Calculated properties

ReMoSe4, 2D sheet, lattice fixed to that of MoReS4 by r²SCAN => D(E) averaged from about 0.2 eV below to about 0.2 eV above E_F 0.368 states/eV per atom
Hg2BrI (I4mm, no. 107), +3% (110) biaxial strain by PBEsol (remark: without LO-TO splitting) => highest Γ-point phonon frequency 182 1/cm
CuSnO2 (P4mm), +4.5% uniaxial strain along [001], other dimensions held by PW91 => D(E) averaged from about 0.2 eV below to about 0.2 eV above E_F 0.420 states/eV per atom, avg. Fermi velocity v_F 3.305 10⁵ m/s
Pb4SSe3 (P4/mmm, no. 123), -4.5% uniaxial deformation along [001] by PBEsol => uniaxial normal stress (compression negative) -8.056 GPa
MoNbGe2Si2 (F222, no. 22), -1.5% uniaxial deformation along [100] by CHGNet 0.3.0 (machine-learned potential) => mean atomic volume 15.1 Å³/atom
Ga2CO (P3m1, no. 156), -1% uniaxial deformation along [11-20] by PBEsol => mean atomic volume 12.3 Å³/atom
CuEuO2 (R-3m, no. 166) by SevenNet-l3i5 (machine-learned potential) => formation enthalpy -1.94 eV per atom
Cd5MgSe3Te3 (P3m1, no. 156) by PET-OMAD-S (machine-learned potential) => bulk modulus K 44 GPa
Cd2SSe (P3m1, no. 156), +3% uniaxial deformation along [0001] by HSE06 => calculated E_gap 1.21 eV
SiSn (P-6m2, no. 187) by GFN1-xTB (tight binding) => elastic stiffness coefficient c44 20.04 GPa
TiWS2Se2 (P-6m2, no. 187) by PBE+D3(BJ) => formation enthalpy -0.92 eV per atom
MoCrN2 (P-3m1, no. 164) by SevenNet-l3i5 (machine-learned potential) (remark: without LO-TO splitting) => highest Γ-point phonon frequency 641 1/cm
paraelectric antimony sulphoiodide (Pnma, no. 62) by r2SCAN+D3(BJ) => length of lattice vector a 8.644 Å, unit-cell parameter b 4.080 Å, c lattice constant 10.25 Å, mass per unit volume 5.159 g/cm^3, average nearest-neighbor distance 2.687 Å, shortest S–X distance (X in the first shell) 2.478 Å [experiment: a = 8.49, b = 4.16, c = 10.1 Å (diffraction, on the paper's own axes), density = 5.33 g/cm³ (308 K, X-ray)]
boron nitride (BN), 2D sheet, uniaxial Δa/a_0 = -1.2%, with a the shortest lattice vector by r²SCAN => calculated E_gap 5.22 eV
SnPdAg2 (Pm, no. 6), -2% (001) biaxial strain by SevenNet-l3i5 (machine-learned potential) => strain-induced change in total energy 4.502 meV per atom, average in-plane stress (tensile positive) -1.932 GPa
tungstia (WO3) (Pm-3m, no. 221), +2% (001) biaxial strain by HSE06 => calculated E_g (direct) 2.497 eV [experiment: unstrained WO3 (P21/c): smallest direct gap = 3.5 eV (direct optical gap, photoelectrochemical)]
perovskite FeTiO3 (Pnma, no. 62), -1% (100) biaxial strain by PBEsol (remark: not the ground state) => distance from O to its farthest first-shell neighbor 2.064 Å, lattice strain perpendicular to the (100) planes 0.971 %
Ni2PdCo (C2/m, no. 12) by r²SCAN => D(E) averaged from about 0.2 eV below to about 0.2 eV above E_F 1.027 states/eV per atom, avg. Fermi velocity v_F 2.968 10⁵ m/s, spin polarisation near the Fermi level -73.27 %, largest local spin magnetic moment μ_spin 2.092 μ_B
HfC (P63mc) by r²SCAN => mean atomic volume 15.6 Å³/atom
Zr3HfSi8 (Amm2, no. 38) by optB88-vdW => mean atomic volume 17.1 Å³/atom
NiScSb (F-43m, no. 216), lattice fixed to that of LuNiSb by PBEsol => bulk modulus K 83 GPa
VLuS4 (I4_1/amd, no. 141), -1% uniaxial deformation along [110] by r²SCAN => avg. transverse strain ε_T 0.401 %
Cu2HOI (Pnma) by r²SCAN => mean atomic volume 17.7 Å³/atom
Ge5STe4 (I4/mmm, no. 139) by PBE => mean atomic volume 26.0 Å³/atom
Ag (Fm-3m) by PBE => ν (Hill average) 0.363, v_L (polycrystal) 3.576 km/s, transverse elastic wave velocity in the polycrystal 1.656 km/s, Θ_D (elastic) 212.6 K [experiment: Poisson's ratio = 0.38 (298 K), longitudinal speed of sound = 3.65 km/s (polycrystal, 295 K), transverse speed of sound = 1.61 km/s (polycrystal, 295 K), Debye temperature = 210 K (calorimetric, specific heat)]
MoWS4, 2D sheet, uniaxial strain of +1% in the sheet plane, transverse to the shortest primitive vector by PBE => electron affinity χ 4.07 eV
GaAuI4 (C2/m, no. 12), at 3 gigapascals by GLLB-SC => calculated E_gap 0.69 eV
LaScFe4 (F-43m), +1% uniaxial strain along [001] by PET-OMat-S (machine-learned potential) => mean atomic volume 16.0 Å³/atom
GaScAlN3 (P3m1, no. 156) by PET-OMat-S (machine-learned potential) => formation enthalpy -1.03 eV per atom
CaIn2Si2 (P4mm) by PBE+D4 => lowest optical phonon frequency at Γ (imaginary shown as negative) 46.18 1/cm
Al3As2Sb (P3m1), +3% shear strain between [11-20] and [1-100] by PBEsol (remark: doubtful) => effective mass of electrons 0.33 m₀
Nb3CN2 (Amm2, no. 38) by PBEsol => D(E) averaged from about 0.2 eV below to about 0.2 eV above E_F 0.260 states/eV per atom